Simulation summary

Y2GaN3 (I4/mmm) was studied in PBEsol, where its electron effective mass equals 0.24 m_0.

CoAl2O4 (Fd-3m) (+3.6% biaxial strain in the (001) plane) was studied in PBEsol, where its net magnetic moment μ equals 0.00 μB/atom.

monoclinic LiNbO<sub>3</sub> (C2/m, monoclinic) was studied in LAK, where its computed min. direct gap equals 4.258 eV. In experiments on LiNbO3 (R3c), the smallest direct gap is 3.8 eV (single crystal, optical absorption).

Within PET-OMat-S (machine-learned potential), c-ZrO<sub>2</sub> is found to have a mean atomic volume of 11.2 Å³ per atom. When it is measured, the volume is 10.99 Å³/atom (diffraction).

hexagonal AlN (P6<sub>3</sub>/mmc, hexagonal) was studied in HSE06@PBE, where its computed min. direct gap equals 3.839 eV. When AlN (F-43m) is measured, the smallest direct gap is 5.93 eV (film, spectroscopic ellipsometry).

monoclinic Cu<sub>2</sub>As<sub>2</sub>O<sub>7</sub> (C2/m, monoclinic) was studied in PBE, where its average Cu-site bond length (6 nearest neighbors) equals 2.267 angstrom.

Within revPBE, trigonal Mg<sub>3</sub>CdZn<sub>2</sub>Se<sub>6</sub> (P3m1, trigonal) is found to have a computed energy gap of 1.34 eV.

Within r²SCAN+SOC, a sheet of NbWS4 is found to have a computed energy gap of 0.00 eV.